## cubic BAs (F4̄3m), uniaxial [001] strain of -3%
r2SCAN results
remark: without LO-TO splitting
highest-frequency Γ mode without LO–TO splitting: 710 cm⁻¹
experiment: unstrained BAs (zinc blende, F-43m): highest zone-centre phonon 697.7 cm⁻¹ (single crystal, Raman spectroscopy)